Formula	Space group	System	Functional	Remark	Result	expt.
CsTiI3	P63/mmc	+2% biaxial strain in the (10-10) plane, other dimensions held	HSE06	-	magnetic moment 0.4 μB/atom	-
ZrRhAl<sub>5</sub>	P4/mmm	-2.4% equibiaxial strain in (100)	PBEsol+DMFT	-	largest lasting moment of a d shell in the paramagnet 0.014 μB; largest instantaneous moment of a d shell 1.062 μB; mass enhancement of the quasiparticles 1.007	-
Al2Cu2PtRu	Fmm2, orthorhombic	-	rSCAN	doubtful: it includes the strain energy of another functional's geometry	formation energy -0.1 eV/atom	-
Nb3Ir2PdZnIn2	Amm2	-	r2SCAN	-	density of states within about 0.2 eV of the Fermi level 0.427 states/eV per atom	-
Rb<sub>2</sub>TiCl<sub>5</sub>	P4/mmm	-	SevenNet-l3i5 (machine-learned potential)	-	volume 33 Å³/atom	-
layered perovskite K<sub>2</sub>SrTa<sub>2</sub>O<sub>7</sub>	-	-1% uniaxial strain parallel to [110]	HSE06	-	lattice constant a 3.964 Å; lattice constant c 21.91 Å; density 6.174 g/cm³; mean distance to the nearest neighbour 2.144 Å; shortest distance from O to its first shell of neighbours 1.848 Å; longest distance from O to its first shell of neighbours 2.107 Å	unstrained K2SrTa2O7 (I4/mmm): a = 3.986, c = 21.785 Å (diffraction)
Rb<sub>2</sub>CuNiCl<sub>6</sub>	P-3m1	biaxially strained by +2% in the (0001) plane, cell otherwise fixed	r2SCAN	-	largest spin moment on one atom 1.581 μB; energy relative to the unstrained cell 2.438 meV/atom; mean in-plane stress, positive in tension 0.855 GPa	-
CaCoF<sub>5</sub>	C2/m	-	PBEsol	-	volume 14 Å³/atom	-
TiN<sub>2</sub>O<sub>6</sub>F<sub>2</sub>	P-3m1	-	GW (G0W0 from r2SCAN)	-	computed band gap 3.1 eV	-
SrTe3	P-421m	-	GLLB-SC	-	electron effective mass 0.41 m_e	-
FeRhAl<sub>2</sub>	P4/mmm	-	SevenNet-0 (machine-learned potential)	-	volume 13 Å³/atom	-
demicheleite-(Br) (BiSBr)	-	+1.2% equibiaxial strain in (010)	r2SCAN+D3(BJ)	-	volume 28 Å³/atom	unstrained BiSBr (Pnma): volume = 26.00 Å³/atom (diffraction)
Nb4V4Ru4Al3Ga	P-43m	-	PET-OMat-S (machine-learned potential)	-	shear modulus (Hill average) 86.45 GPa; Young's modulus (Hill average) 223.8 GPa; elastic constant C11 270.6 GPa; elastic constant C12 136.9 GPa; elastic constant C44 102.7 GPa; Poisson's ratio (Hill average) 0.294	-
BaPd<sub>2</sub>Ga	R-3m	-1.5% equibiaxial strain in (0001)	HSE06	-	computed band gap 0.0 eV	-
Cs<sub>2</sub>CuAuI<sub>6</sub>	I4/mmm	-	vdW-DF-C09	-	formation energy -1.2 eV/atom	-
BaSrY<sub>2</sub>O<sub>5</sub>	P1	-	r2SCAN	-	computed band gap 3.7 eV	-
C8H12O4	P-1	at 2 GPa	rVV10	doubtful	electron effective mass 4.00 m_e	-
Cs2NaLi2Br5	P1	-	TASK	-	electron effective mass 0.43 m_e	-
Pd2CuSn	P4/mmm	-	vdW-DF-C09	-	computed band gap 0.0 eV	-
Ta<sub>4</sub>Ir	I4/m	-	HSE06	-	formation energy -0.4 eV/atom	-
TlCu2BiCl6	R-3	-	SevenNet-0 (machine-learned potential)	-	elastic constant C44 4.35 GPa; Poisson's ratio (Hill average) 0.418; longitudinal speed of sound in a polycrystal 2.456 km/s; transverse speed of sound in a polycrystal 0.919 km/s; elastic Debye temperature 99.60 K	-
PdSn5Sb4	I4/mmm	-	PET-OMat-S (machine-learned potential)	-	lowest optical phonon at the zone centre (negative if imaginary) -29.32 cm⁻¹	-
Zr<sub>8</sub>OsRu	P-1	+0.8% uniaxial strain parallel to [001]	HISS	-	computed band gap 0.0 eV	-
HfTiCoSi<sub>2</sub>	I-4m2	-	r2SCAN	doubtful	lowest optical phonon at the zone centre (negative if imaginary) -104.3 cm⁻¹	-